Calculated properties

[HISS] MgPbHg2S4 (space group Cm): theoretical min. direct gap = 2.039 eV, harmonic mean of the directional hole effective masses = 0.808 m_e
[DD-PBE0] BiTaO4 (space group Cm): theoretical min. direct gap = 5.134 eV; vs experimental value: BiTaO4 (P-1): band gap 2.77 eV (powder, UV-visible diffuse reflectance)
[r2SCANh] BiMoN₃ (space group #26), with the lattice vectors of YMoN₃: theoretical min. direct gap = 1.519 eV
[HSE06 hybrid DFT] Ba₂AuSb (space group #225): theoretical min. direct gap = 1.353 eV
[HSE03] LiSrN (space group P42/mmc): theoretical min. direct gap = 1.567 eV
[r2SCAN meta-GGA] BaSiN2 (space group I-42d): theoretical min. direct gap = 2.897 eV; vs experimental value: BaSiN2 (Cmce): optical gap 4.1 eV (roughly, at an unstated temperature)
[GGA-PBEsol] Hf₃GeO₈ (space group #121): theoretical min. direct gap = 4.702 eV
[HSE06 hybrid DFT] Cs2Pb2I2Cl3Br (space group Amm2), +3.6% shear strain between [100] and [001]: theoretical min. direct gap = 2.384 eV, energy relative to the unstrained structure = 0.801 meV per atom, tangential stress = 0.175 GPa
[r2SCAN+D3(BJ)-ATM] La₂ScSbTe₆ (space group #8): theoretical min. direct gap = 1.156 eV
[HISS] InB₃As₄ (space group #8): theoretical min. direct gap = 1.132 eV
[GW (G₀W₀@r2SCAN)] ZrSiC₂ (space group #156), under biaxial strain of +1.2% in the (0001) plane: theoretical min. direct gap = 1.411 eV
[HSE06 hybrid DFT] Li₃PTeSe₃ (space group #8), under biaxial strain of -0.75% in the (100) plane: theoretical min. direct gap = 2.620 eV
[GGA-PBEsol] Sr₂YAgSe₄ (space group #10), pressurized to 8 GPa: theoretical min. direct gap = 0.840 eV
[HSE06 hybrid DFT] In₄GaNAs₄ (space group #82): theoretical min. direct gap = 0.338 eV, harmonic mean of the directional hole effective masses = 0.065 m_e
[HSE06+D3(BJ)] Sb₂Se₂Te (space group #166), under uniaxial strain of -3% in the [11-20] direction: theoretical min. direct gap = 0.405 eV, energy relative to the unstrained structure = 5.653 meV per atom, uniaxial tensile stress (negative in compression) = -2.260 GPa
[r2SCAN meta-GGA] Mg₂Zn₃Se₄Te (space group #160), -3.6% axial strain along [1-100] at fixed cross-section: theoretical min. direct gap = 1.005 eV
[evGW0@PBEsol] Cs₂K₂OIBr (space group #107): theoretical min. direct gap = 3.177 eV
[RS-DDH] GeAsSe (space group #52): theoretical min. direct gap = 2.265 eV
[LAK] ordered Sc₀.₅In₀.₅N (space group #156), pressurized to 12 GPa: theoretical min. direct gap = 1.659 eV
[r2SCAN meta-GGA] RbYSnBr₆ (space group #149): theoretical min. direct gap = 3.802 eV
[HSE06 hybrid DFT] Rb₄HClBr₂ (space group #10), under uniaxial strain of -2% in the [001] direction: theoretical min. direct gap = 4.720 eV, energy relative to the unstrained structure = 0.735 meV per atom, uniaxial tensile stress (negative in compression) = -0.307 GPa
[rev-vdW-DF2] 2H-tungsten(IV) telluride: theoretical min. direct gap = 1.004 eV
[TPSSh] AlBAs₂ (space group #115), +1.6% axial strain along [001] at fixed cross-section: theoretical min. direct gap = 1.394 eV
[DSH] dilithium oxide (Li₂O) (space group #225), applied [001]–[110] shear of +4.5%: theoretical min. direct gap = 9.275 eV
[optB88-vdW] ordered Sc₀.₄In₀.₆N (space group #44): theoretical min. direct gap = 1.036 eV
[DFT-LDA] chalcopyrite magnesium silicon nitride (space group #122): theoretical min. direct gap = 3.567 eV; vs experimental value: MgSiN2 (Pna21): smallest direct gap 6.35 eV (film, optical transmittance)
[HISS+SOC] Mg₃Zn₂SeTe₄ (space group #160): theoretical min. direct gap = 1.683 eV
[CAM-B3LYP] LiLuS₂ (space group #166): theoretical min. direct gap = 7.091 eV
[WC] SnHg₂ZnS₄ (space group #121): theoretical min. direct gap = 1.477 eV
[HSE06 hybrid DFT] Pb2SnSe2Te (space group P3m1): theoretical min. direct gap = 0.574 eV
[B3PW91] B₆NP₅ (space group #25): theoretical min. direct gap = 2.261 eV
[HSE06 hybrid DFT] chalcopyrite magnesium silicon arsenide (space group #122), applied [001]–[100] shear of +3.6%: theoretical min. direct gap = 1.739 eV; vs experimental value: unstrained MgSiAs2 (I-42d): band gap 1.83 eV